DFT results

Calculations on CdZnSSe in R3m (+3.38% shear strain between [1-100] and [0001]) with HSE06 yield a calculated VBM–CBM gap of 1.79 eV. In the lab, Cd0.5Zn0.5S0.5Se0.5 (wurtzite, P63mc) shows a band gap of 2.45 eV (film, 300 K, optical transmission).

Calculations on MnAu3Ga in P2_1/m, no. 11 (spins antiparallel between neighbouring (010) planes) with r²SCAN yield a calculated VBM–CBM gap of 0.00 eV.

With HISS, we obtain for NbAuIn in P6_3/mmc, no. 194 (in the unit cell of NbAuAl) a DOS near EF (about ±0.2 eV) of 0.463 states/eV per atom.

With GGA-PBEsol, we obtain for LuGe in Cmcm an atomic volume of 20.4 Å³/atom.

Calculations on Hf3Co6B3Si2Ge in Fmm2 (-2.25% biaxial strain in the (001) plane) with HISS yield an atomic volume of 11.2 Å³/atom.

With GGA-PBEsol, we obtain for FrCsAu6Se4 in C2/m, no. 12 ((010) plane strained biaxially by +1.6%) (remark: doubtful) an electron effective mass m* of 0.33 m_e.

Calculations on MgP2 in Cmce, no. 64 with HSE06 (remark: doubtful: it includes the strain energy of another functional's geometry) yield a ΔHf of -0.45 eV atom⁻¹.

Calculations on Mg2Hg2Zn3S7 in Cm, no. 8 with GGA-PBEsol yield a hole effective mass (harmonic mean over directions) of 0.403 m_e.

With r²SCAN, we obtain for TaVP2O10 in P4mm (at 2 GPa) a median optical transition energy of 6.668 eV.

With r²SCAN, we obtain for Ru in R-3m, no. 166 a calculated VBM–CBM gap of 0.00 eV. In the lab, Ru (hexagonal, P63/mmc) shows a band gap of 0 eV (a metal, no gap).

With r2SCAN-L, we obtain for α-CV2 (under an applied pressure of 10 GPa) a reflectance R at λ = 589 nm of 57.75 %, a refractive index n (λ = 589 nm) of 3.723, an extinction coefficient κ (λ = 589 nm) of 3.597, a refractive index n (λ = 193 nm) of 1.858 and an extinction coefficient κ (λ = 193 nm) of 2.896.

Calculations on MgMnSn2O6 in R3 with r2SCAN+rVV10 (remark: doubtful) yield a hole effective mass (harmonic mean over directions) of 2.793 m_e.

Calculations on TiIrCoPt in F-43m with optPBE-vdW yield a magnetization M of 0.38 μB/atom.

Calculations on Ag4CuCl5 in R3m, no. 160 ((0001) plane strained biaxially by +0.8%) with GGA-PBEsol yield a strain-induced change in total energy of 0.099 meV per atom and an average in-plane stress (σxx + σyy)/2 (tensile > 0) of 0.160 GPa.

Calculations on CaCu2Sn2 in Cmcm with HSEsol+SOC yield a calculated VBM–CBM gap of 0.00 eV.

Calculations on Sn2LaTaO6 in R-3, no. 148 with SevenNet-0 (machine-learned potential) (remark: without LO-TO splitting) yield an ω_max(Γ) of 675 1/cm.

Calculations on Pb2SeS3 in Cmmm, no. 65 with PET-MAD-S 1.6 (machine-learned potential) yield a vt (polycrystal) of 1.874 km s⁻¹ and a Debye temperature from elastic constants of 213.6 K.

Calculations on SrNi2O3 in Cmmm, no. 65 with LDA (remark: doubtful: it includes the strain energy of another functional's geometry) yield a ΔHf of -1.69 eV atom⁻¹.

Calculations on Sr2Ba2SiGe in Imma, no. 74 with GGA-PBEsol yield an atomic volume of 35.4 Å³/atom.

With GGA-PBEsol, we obtain for BaSrSbCl in R3m, no. 160 a calculated VBM–CBM gap of 0.83 eV.

With rev-vdW-DF2, we obtain for HfSnS3Se in Cm, no. 8 (-2.4% [010] uniaxial strain) an atomic volume of 23.4 Å³/atom.

Calculations on Ni7Sn in P-6m2, no. 187 with GGA-PBEsol yield a ΔHf of -0.05 eV atom⁻¹.

Calculations on VAl2 in I4/mmm, no. 139 with r²SCAN (remark: not the ground state) yield an elastic tensor component C12 of 122.7 GPa, an elastic tensor component C13 of 99.22 GPa, an elastic tensor component C33 of 166.3 GPa, an elastic tensor component C44 of 118.9 GPa, a maximum site-projected spin moment of 0.846 Bohr magnetons and a Poisson's ratio νH in the Hill approximation of 0.317.

Calculations on antifluorite Mg2Ge in Fm-3m, no. 225 (in the unit cell of Mg2Si) with PET-OMat-S (machine-learned potential) yield a Voigt–Reuss–Hill shear modulus of 40.36 GPa, a VRH Young's modulus of 98.27 GPa, an elastic tensor component C11 of 114.1 GPa, an elastic tensor component C12 of 29.93 GPa, an elastic tensor component C44 of 39.26 GPa and a Poisson's ratio νH in the Hill approximation of 0.217. Experiment gives unstrained Mg2Ge (Fm-3m) a shear modulus of 46.9 GPa (single crystal, isotropic average of measured single-crystal elastic constants), a C11 of 117.9 GPa, a C12 of 23 GPa and a C44 of 46.5 GPa (sound velocities).

Calculations on Y2Ni6AlTl3 in C2/m, no. 12 ((100) plane strained biaxially by +2%) with vdW-DF-C09 yield a calculated VBM–CBM gap of 0.00 eV.

Calculations on LaIrSi in P213 (at 2 GPa) with HSE06 yield a calculated VBM–CBM gap of 0.00 eV. Experiment gives LaIrSi (P213) at ambient pressure a band gap of 0 eV (a metal, no gap).

Calculations on Ti2Co2SiGe in Pmc2_1, no. 26 (Pmc21-type order, 25% pairs of dissimilar atoms) with r²SCAN yield an a of 3.730 angstrom, a lattice constant b of 13.79 angstrom, a unit-cell parameter c of 6.148 angstrom, a ρ_calc of 6.601 g/cm^3 and an average distance from each atom to its closest neighbor of 2.405 angstrom.

With r²SCAN, we obtain for RhPtNiGa in F-43m, no. 216 a ΔHf of -0.41 eV atom⁻¹.

Calculations on La4WSe2S in Fmmm, no. 69 with r²SCAN yield a ρ_calc of 6.871 g/cm^3, an average distance from each atom to its closest neighbor of 2.969 angstrom, an a of 8.307 angstrom, a lattice constant b of 11.99 angstrom, a unit-cell parameter c of 18.05 angstrom and a W-site bond length averaged over the 6 nearest neighbours of 2.968 angstrom.

Calculations on TaRhNi4 in F-43m, no. 216 ((111) biaxial strain, ε∥ = +2%, ε⊥ = 0) with HSE06 yield a DOS near EF (about ±0.2 eV) of 0.639 states/eV per atom, a strain-induced change in total energy of 16.45 meV per atom and an average in-plane stress (σxx + σyy)/2 (tensile > 0) of 10.48 GPa.

With LDA, we obtain for NbW4Co5 in P4/mmm, no. 123 a ΔHf of 0.13 eV atom⁻¹.

Calculations on LaZrN2 in R-3m, no. 166 with GGA-PBEsol yield a calculated VBM–CBM gap of 0.00 eV.